DFT results

In the lab, Ru (P63/mmc) shows a volume of 13.55 Å³/atom (diffraction). We ran MACE-MPA-0 (machine-learned potential) on Ru in R-3m, rhombohedral and found that its atomic volume is 13.9 Å³ per atom.
We ran DFT-PBEsol on the CrNiP (001) surface in Pnma, orthorhombic (t_film = 6.7 Å) (remark: not the ground state) and found that its magnetic moment per atom is 0.66 Bohr magnetons per atom.
We ran DFT-HSE06 on a zinc atom occupying an indium lattice site (Zn_In) (site 1 of 5) in In5AlP5As in Pm, monoclinic (1 of 20 replaced) and found that its theoretical maximum gap around the Fermi energy is 1.462 eV and its theoretical gap between the highest occupied and lowest unoccupied levels is 0.000 eV.
When an indium atom occupying a magnesium lattice site (In_Mg) in Ca4MgAg5 in P4/mmm, tetragonal (1 of 4 replaced) is calculated with DFT-PBEsol, the mean density of states in a window of roughly ±0.4 eV centred on E_F is 0.545 states/eV per atom.
We ran DFT-r2SCAN on the VMo5 (100) surface in Cmmm, orthorhombic (t_film = 6.6 Å) and found that its workfunction is 4.76 eV.
When PbS2 in Pa-3, cubic is calculated with MS2, the theoretical maximum gap around the Fermi energy is 1.149 eV and the theoretical gap between the highest occupied and lowest unoccupied levels is 1.149 eV.
In the lab, AlAs (F-43m) shows an ionisation energy of 6 eV. When the zinc-blende AlAs (110) surface (t_film = 12.1 Å) is calculated with HSE06@PBE, the ionization potential is 5.73 eV.
When the V4SnC2Se (11-20) surface in P-6m2, hexagonal (t_film = 4.6 Å) is calculated with rev-vdW-DF2, the mean density of states in a window of roughly ±0.2 eV centred on E_F is 0.646 states/eV per atom.
We ran DFT-r2SCAN on a neutral bismuth vacancy (V_Bi) in USbBi in P4/nmm, tetragonal (calculated in a cell of 24 atoms) and found that its mean density of states in a window of roughly ±0.4 eV centred on E_F is 0.765 states/eV per atom, its spin polarization near E_F is 0.10 %, its net spin magnetisation per cell is 0.154 Bohr magnetons and its maximum local spin moment is 2.378 Bohr magnetons.
We ran AM05 on Y2Pd3Pt3Si in P1, triclinic and found that its mean density of states in a window of roughly ±0.4 eV centred on E_F is 0.310 states/eV per atom.
We ran PET-OMAD-S (machine-learned potential) on ScSbTe in Pnma and found that its shear modulus (VRH average) is 40.05 GPa, its Hill Young's modulus E_H is 100.1 GPa, its Poisson's ratio (Voigt–Reuss–Hill average) is 0.249, its longitudinal sound speed in the polycrystalline material is 4.243 km s⁻¹, its transverse wave speed c_T in a polycrystalline solid is 2.452 km s⁻¹ and its Debye temperature from elastic wave velocities is 279.2 K.
When the Mg3Sc4Cu (110) surface in P4/mmm, tetragonal (t_film = 9.2 Å) is calculated with DFT-r2SCAN, the ⟨d_NN⟩ is 2.909 Å, the extent of the slab's atomic coordinates along the surface normal is 7.068 Å and the shortest nearest-neighbor distance is 2.614 Å.
When the Ta4CN3 (11-20) surface in P-6m2, hexagonal (t_film = 7.4 Å) is calculated with vdW-DF2, the mean density of states in a window of roughly ±0.2 eV centred on E_F is 0.517 states/eV per atom.
We ran PET-OMAD-S (machine-learned potential) on La2IrPd in P4/mmm and found that its shear modulus (VRH average) is 9.54 GPa, its Hill Young's modulus E_H is 27.61 GPa, its C11 is 110.5 GPa, its C12 is 77.07 GPa, its C13 is 72.56 GPa and its C33 is 108.4 GPa.
We ran HISS on the Sn3GeSe4 (110) surface in P2/c, monoclinic (t_film = 10.5 Å) (remark: doubtful: it includes the strain energy of another functional's geometry) and found that its surface formation energy is 0.03 J/m2.
When a neutral cadmium-on-phosphorus antisite defect (Cd_P) in Pt5CdP in P4/mmm, tetragonal (calculated in a cell of 28 atoms) is calculated with r2SCAN+SOC, the mean density of states in a window of roughly ±0.4 eV centred on E_F is 0.563 states/eV per atom.